Formula & Symmetry & System & observed & Theory & Remark & Result \\
\hline
CoNbCl6 & P1, triclinic & - & - & r²SCAN+U+rVV10 & the magnetic order is undecided & site magnetic moment (max.) 2.64 μB; volume magnetization μ_0M 0.12 T; energy advantage of parallel spin alignment over the best alternative arrangement 1 meV per magnetic atom \\
Cs2BaGe4 & P-4m2 & - & - & hybrid DFT (HSE06) & - & computed E_gap 0.0 eV \\
TaCoP & Pnma, orthorhombic & - & - & DFT (r2SCAN) & - & bulk elastic modulus 265 GPa \\
Lu3O4F & Cmc21 & - & - & DFT (r2SCAN) & - & net magnetic moment μ 0.0 μ_B/atom \\
CsZnAlSb2 & I-4m2, tetragonal & - & - & DFT (r2SCAN) & - & volume 31 Å³ per atom \\
ZrNbGe & I4/mmm, tetragonal & compare: elements & - & DFT (PBEsol) & - & volume V from the PBE functional revised for solids (PBEsol) 18.13 Å³ per atom; PBEsol formation energy -0.763 eV per atom \\
Fe3CrO6 & R3 & - & - & DFT (r2SCAN) & - & site magnetic moment (max.) 3.75 μB; volume magnetization μ_0M 0.24 T; energy advantage of parallel spin alignment over the best alternative arrangement -300 meV per magnetic atom \\
Ra2GdWO6 & Cmc21, orthorhombic & - & - & r²SCAN+U & - & net magnetic moment μ 0.0 μ_B/atom \\
RbInSb2 & I-42d & - & - & r²SCAN+rVV10 & - & enthalpy of formation -0.4 eV per atom \\
tungsten trioxide & Pna21, orthorhombic & - & - & r²SCAN+D4 & - & net magnetic moment μ 0.0 μ_B/atom \\
MnIr & I41/amd & - & - & DFT (r2SCAN) & - & net magnetic moment μ 0.0 μ_B/atom \\
LiSrAs & Pnma & - & - & r²SCAN with spin-orbit coupling & - & valley splitting at the valence band maximum (r2SCAN) 0.000 meV \\
NpAu2 & P6/mmm & - & - & DFT (r2SCAN) & - & volume 22 Å³ per atom \\
KTaO3 & Pm-3m & - & volume = 12.69 Å³/atom (298 K, diffraction) & hybrid DFT (HSE06) & - & volume 13 Å³ per atom \\
perovskite-type HoRh3B & - & - & - & DFT (PBE) & - & enthalpy of formation -0.8 eV per atom \\
RbBaAlF6 & P63mc, hexagonal & - & - & DD-r²SCANH with spin-orbit coupling & - & DD-r²SCANH direct–fundamental gap difference E_g,dir − E_g 0.00 eV \\
Mn3NiBi3 & R3m & - & - & DFT (r2SCAN) & - & volume 22 Å³ per atom \\
Li3Ag2F6 & P1, triclinic & - & - & DFT (r2SCAN) & - & enthalpy of formation -2.2 eV per atom \\
Cu2AlBS4 & I-4, tetragonal & - & - & hybrid DFT (HSE06) & - & computed minimum direct band gap 2.98 eV \\
LiLuSn & P63mc, hexagonal & - & - & DFT (r2SCAN) & - & bulk elastic modulus 60 GPa \\
FeRh3PdAl3 & R-3m, rhombohedral & - & - & DFT (r2SCAN) & - & volume 13 Å³ per atom \\
MnBe2C2 & P-3m1, trigonal & - & - & r²SCAN+rVV10 & - & computed E_gap 0.0 eV \\
FeCoRuGe & F-43m, cubic & - & saturation moment per atom = 1.25 μB (5 K, isothermal magnetisation) & DFT (PBE) & - & net magnetic moment μ 1.2 μ_B/atom \\
LaScOSe2 & Pnma & - & - & hybrid DFT (HSE06) & - & computed minimum direct band gap 2.00 eV \\